Computed values

[r2SCAN+D3(BJ)] C14H8N2Se3 (Pca21, #29), P = 8 GPa (remark: doubtful: the cell isn't fully relaxed): hole mass (harmonic mean over directions) = 1.042 m_e
[HSE06] strontium copper oxide SrCu2O3 (Cmmm, #65), +2.4% shear, axes [001] and [010]: calculated band gap = 0.00 eV
[r2SCAN] Mn4CoAl5 (P4/mmm), -0.5% biaxial strain in the (001) plane: net magnetic moment = 1.05 μB per atom
[r2SCAN+rVV10] lanthanum nickel aluminum oxide La2NiAlO6 (R-3, #148): density of states within about 0.2 eV of the Fermi level = 0.287 states/eV per atom, spin polarisation near the Fermi level = 100 %, largest spin moment on one atom = 0.987 μB
[PET-OMat-S (machine-learned potential)] Hf-Co-Ga compound Hf3Co4Ga (P4/mmm, #123): formation energy = -0.39 eV per atom
[r2SCAN+rVV10] SnSe (I4/mmm): reflectance at 589 nm = 52.75 %, extinction coefficient at 589 nm = 2.768, refractive index at 193 nm = 1.239, extinction coefficient at 193 nm = 1.387 [measured: SnSe (Pnma): refractive index 3.8 (at 589 nm)]
[EAM (force field)] Pt-Pd compound PtPd5 (C2/m, #12): lowest optical phonon at the zone centre (negative if imaginary) = 86.43 cm⁻¹
[WC] ZnInPO (Pmc21, #26), -2.25% [100] uniaxial strain, lateral dimensions fixed: density of states within about 0.2 eV of the Fermi level = 0.090 states/eV per atom
[r2SCAN] TiNi4Cu (F-43m), at 10 GPa: volume = 11.1 Å³ per atom
[r2SCAN] HT-TiPtGe (Pnma), -2.25% biaxial strain in the (001) plane, other dimensions held: energy relative to the unstrained cell = 22.08 meV/atom, mean in-plane stress, positive in tension = -10.31 GPa
[SevenNet-l3i5+D3(BJ) (machine-learned potential)] mercury bromide HgBr2 (Cmc21, #36), P = 4.5 GPa: lowest optical phonon at the zone centre (negative if imaginary) = 27.72 cm⁻¹
[r2SCAN+D3(BJ)] AlGeS3 (P-31m, #162): mean electron effective mass = 0.43 electron masses
[r2SCAN] Ba2Cu2PBiO (Cm, #8): density = 6.365 g/cm³, mean distance to the nearest neighbour = 2.337 Å, lattice constant a = 13.38 Å, lattice constant b = 3.984 Å, lattice constant c = 7.539 Å, β of the conventional cell = 121.4 °
[r2SCAN+D3(BJ)] C5H5Br2N (Pca21, #29), P = 3 GPa: lattice constant a = 14.12 Å, lattice constant b = 4.001 Å, lattice constant c = 10.40 Å, density = 2.700 g/cm³, mean distance to the nearest neighbour = 1.230 Å, shortest distance from N to its first shell of neighbours = 1.058 Å [measured: C5H5Br2N (Pca21): a = 14.273, b = 4.601, c = 10.753 Å (297 K, X-ray diffraction, on the paper's own axes)]
[r2SCAN+D3(BJ)] C8H6N2O2Te4 (P-1): lattice constant a = 4.201 Å, lattice constant b = 6.847 Å, lattice constant c = 11.63 Å, density = 3.483 g/cm³, mean distance to the nearest neighbour = 1.364 Å, shortest distance from Te to its first shell of neighbours = 2.040 Å
[r2SCAN] HFeOSe (Pm), -3% biaxial strain in the (010) plane, other dimensions held: density of states within about 0.2 eV of the Fermi level = 0.198 states/eV per atom, largest spin moment on one atom = 3.813 μB, energy relative to the unstrained cell = 8.082 meV/atom, mean in-plane stress, positive in tension = -3.210 GPa
[WC] uranium cobalt germanide UCo2Ge2 (I4/mmm, #139) (remark: doubtful: the cells may be in different spin or electronic states, so their differences needn't come from the stated change): density of states within about 0.2 eV of the Fermi level = 2.734 states/eV per atom, largest spin moment on one atom = 0.000 μB
[r2SCAN] zinc iridium bromide ZnIrBr6 (P3, #143): volume = 27.0 Å³ per atom
[HSE06] palladium germanide Pd2Ge (P63/mmc, #194) (remark: doubtful: it includes the strain energy of another functional's geometry): formation energy = -0.56 eV per atom
[LDA] MgLi2SiS4 (I-42m, #121): formation energy = -1.36 eV per atom
[BEEF-vdW] Ba-Eu-Ir-Zn compound BaEuIrZn6 (P3m1, #156): net magnetic moment = 0.78 μB per atom
[SevenNet-0 (machine-learned potential)] Cs2NaNbOF5 (I4mm, #107): formation energy = -2.77 eV per atom
[PET-OMAD-S (machine-learned potential)] In3GaTeSe2S (Cm, #8), Cm configuration, 0% heteroatomic pairs (remark: doubtful: it includes the strain energy of another functional's geometry): formation energy = -0.44 eV per atom
[r2SCAN] Hf-Sc-Ir compound HfScIr2 (Fm-3m, #225): density of states within about 0.4 eV of the Fermi level = 0.677 states/eV per atom